We ran DFT (PBEsol) on HfTiO<sub>4</sub> [I-4m2, No. 119] (P = 10 GPa) (remark: without LO-TO splitting) and found that its highest Γ-point phonon frequency is 732 cm-1. When Cs<sub>2</sub>Mn<sub>4</sub>O<sub>9</sub> [I-42d, No. 122] is calculated with PBE+U, the net magnetic moment μ is 0.8 μB/atom. When cubic Li3Bi [Fm-3m] is calculated with r²SCAN+D3(BJ), the ν<sub>VRH</sub> is 0.177. When NbSSe [P63mc] (at 1 GPa) is calculated with r²SCAN+D3(BJ), the unit-cell parameter a is 3.381 Å, the lattice parameter c is 12.37 Å, the ρ is 5.531 g/cm3 and the mean nearest-neighbor separation is 2.506 Å. When Fe<sub>3</sub>GaO<sub>6</sub> [R3, No. 146] (under biaxial strain of +1% in the (0001) plane, other dimensions fixed) is calculated with DFT-LDA, the maximum site-projected spin moment is 3.662 μ_B. When Cu<sub>2</sub>GaAlO<sub>4</sub> [C2/m, No. 12] (-1% (001) biaxial strain) is calculated with DFT (PBE), the calculated direct gap E<sub>g</sub>,dir is 1.497 eV. When PdNi<sub>3</sub> [C2/m, No. 12] is calculated with DFT (PBE), the minimum first-shell distance around Pd is 2.539 Å and the maximum distance from Pd to its first-shell neighbors is 2.705 Å. We ran r2SCAN meta-GGA on Ba<sub>3</sub>HfTi<sub>2</sub>O<sub>9</sub> [Pmm2, No. 25] and found that its electron effective mass is 0.89 m_0. When WSiGe [P3212] (-1.5% uniaxial strain along [0001]) is calculated with DFT (PBEsol), the lowest zone-center optical phonon frequency (negative if imaginary) is 129.2 cm-1. We ran DFT-LDA on Ge<sub>8</sub>Si<sub>7</sub>C [Cm, No. 8] and found that its unit-cell parameter a is 12.58 Å, its unit-cell parameter b is 3.804 Å, its lattice parameter c is 13.20 Å, its ρ is 4.217 g/cm3, its mean nearest-neighbor separation is 2.264 Å and its β angle of the conventional unit cell is 100.2 deg. When Mo<sub>2</sub>Se<sub>3</sub>Te [P3m1, No. 156] (uniaxial strain ∥ [0001]: -1.5%) is calculated with GW (G₀W₀@PBE), the calculated direct gap E<sub>g</sub>,dir is 1.420 eV. As measured, Mo2Se3Te (alloy, P63/mmc) has an optical gap of 1.42 eV (1 layer, photoluminescence peak). When Sr<sub>2</sub>PbZrO<sub>6</sub> [P4/mmm, No. 123] is calculated with SevenNet-0 (machine-learned potential), the average volume per atom is 15 Å^3/atom.